Calculated properties

FeBa2TlO5 (space group Ima2, No. 46)
functional: r2SCAN+U
magnetic moment: 0.00 μB/atom

NaBS2 (space group R-3c)
functional: G0W0@r2SCAN
calculated excess of the least direct gap over the band gap by G0W0, before the exciton: 0.02 eV

Al2GeTe (space group I-42d, No. 122)
functional: r²SCAN
density: 3.94 g/cm³
energy above competing phases: -5 meV/atom
cohesive energy: 3.60 eV/atom

TaTiC2 (space group P4/mmm, No. 123)
functional: r²SCAN
width of the hyperbolic range of photon energy: 0.00 eV
chroma C*: 6
lightness L*: 64
redness a*: 2
yellowness b*: -6
least plasma energy over polarisations: 6.43 eV

Cu2BaGeS4 (space group P3_121, No. 152)
functional: r2SCAN+rVV10
calculated band gap: 1.49 eV
experiment: band gap 2.49 eV (UV-vis diffuse reflectance)

Sr3MgO (space group Pm-3m)
functional: r²SCAN
bulk modulus: 34 GPa

Ru2CoNb (space group Amm2, No. 38)
functional: r²SCAN
largest atomic moment: 1.55 μB
magnetisation: 0.00 T
size of the spin polarisation at Fermi level: 0.00 %
lead of parallel spins over the best other order: -43 meV per magnetic atom

Y4N3(01-18) (space group R-3m, No. 166)
functional: r2SCAN+rVV10
work function: 2.49 eV

CoGa2O4 (space group Fd-3m)
functional: PBEsol, on the structure from r2SCAN+U
electronic permittivity in PBEsol: 5.48

In2Pt2Sc (space group P-3m1, No. 164)
functional: r2SCAN+rVV10
density: 11.16 g/cm³
energy above competing phases: -6 meV/atom
cohesive energy: 5.25 eV/atom
states at Fermi level: 0.27 per eV per atom

Sr9Sn3N2 (space group P-3m1)
functional: r²SCAN
volume: 31.3 Å³/atom

Sn3Ti2O10 (space group Cmm2, No. 35)
functional: at 0 K, r2SCAN+rVV10
largest clamped Pockels coefficient r: 1.94 pm/V
largest clamped n³r: 21.9 pm/V
clamped n³r over the permittivity along the field in the best direction: 0.44 pm/V